DFT results

[TASK] Mn3WO6 (R-3, No. 148) (remark: not the ground state): largest spin moment on one atom = 4.592 μB; vs experiment: Mn3WO6 (Ni3TeO6-type, R3): ordered moment = 4.2 μB (for Mn, 5 K, neutron powder diffraction)